DFT results

Task: estimate the DFT-r2SCAN result for AlB2-type titanium diboride.
Answer: DOS within ~0.2 eV of E_F 0.134 states/eV per atom, isotropic shear modulus μ (Hill approximation) 268.4 GPa, Young's modulus (Voigt–Reuss–Hill average) 599.5 GPa, single-crystal elastic constant C11 678.9 GPa, single-crystal elastic constant C12 66.19 GPa and single-crystal elastic constant C13 103.3 GPa
In the lab, TiB2 (P6/mmm) shows a shear modulus of 241 GPa (ceramic, ultrasonic velocity), a Young's modulus of 560 GPa (hexagonal), a C11 of 690 GPa (single crystal), a C12 of 48.98 GPa (single crystal, 300 K) and a C13 of 95.25 GPa (single crystal, 300 K).

Q: What does DFT-PBEsol give for lithium silicide (Li5Si) in P-62m, #189?
A: The DOS within ~0.2 eV of E_F is 0.304 states/eV per atom.

Q: What does DFT-PBEsol give for PtAg2Au2 intermetallic in Cm, #8?
A: The DOS within ~0.2 eV of E_F is 0.310 states/eV per atom.

Q: What does LAK give for platinum silicide (Pt2Si3) in P6_3/mmc, #194 ((10-10)-plane biaxial strain: +1%)?
A: The DOS within ~0.2 eV of E_F is 0.249 states/eV per atom.

Q: What does DFT (LDA) give for NiPd2Sn4 intermetallic in Cm, #8 (under biaxial strain of -4.5% in the (010) plane, other dimensions fixed)?
A: The DOS within ~0.2 eV of E_F is 0.356 states/eV per atom.

Task: estimate the DFT-PBEsol result for tungsten gallium iodide (WGaI6) in F-43m, #216.
Answer: DOS within ~0.2 eV of E_F 0.784 states/eV per atom

Q: What does vdW-DF-C09 give for CaPtGa6 intermetallic in P4/mmm, #123 ((001)-plane biaxial strain: +1%)?
A: The DOS within ~0.2 eV of E_F is 0.273 states/eV per atom.

Q: What does WC give for NiAgCuAl intermetallic in Pmmm, #47 ((001)-plane biaxial strain: +3%)?
A: The DOS within ~0.2 eV of E_F is 0.436 states/eV per atom and the average Fermi velocity is 5.743 10⁵ m/s.